Simulation summary

cubic Pd3Pt intermetallic (space group Pm-3m), with the lattice vectors of Fe3Pt by DFT-PBE → single-crystal elastic constant C44 158.8 GPa, polycrystalline Poisson's ratio ν (Hill average) 0.382, isotropic aggregate VP 5.893 km/s, polycrystalline shear wave velocity 2.572 km/s, Debye temperature from elastic constants 367.5 K
rhombohedral Al2AsIn2Sb3 (space group R3m) by PET-OMAD-S (machine-learned potential) → single-crystal elastic constant C44 20.06 GPa, polycrystalline Poisson's ratio ν (Hill average) 0.296, hardness (Vickers, empirical estimate) 3.402 GPa, isotropic aggregate VP 3.948 km/s, polycrystalline shear wave velocity 2.124 km/s, Debye temperature from elastic constants 227.0 K
cubic Fe (iron) (space group Fm-3m) by DFT-PBE (remark: doubtful) → single-crystal elastic constant C44 246.1 GPa, polycrystalline Poisson's ratio ν (Hill average) 0.244, isotropic aggregate VP 7.585 km/s, polycrystalline shear wave velocity 4.415 km/s, Debye temperature from elastic constants 669.8 K; vs experiment: Fe (Im-3m): longitudinal speed of sound = 5900 m/s (298 K), transverse speed of sound = 3.26 km/s (polycrystal); Fe (α, Im-3m): Poisson's ratio = 0.29 (298 K), Debye temperature = 467 K (bulk)
La2Pd4Ga3Al3 (space group P6/mmm) by PET-OMat-S (machine-learned potential) → single-crystal elastic constant C44 50.60 GPa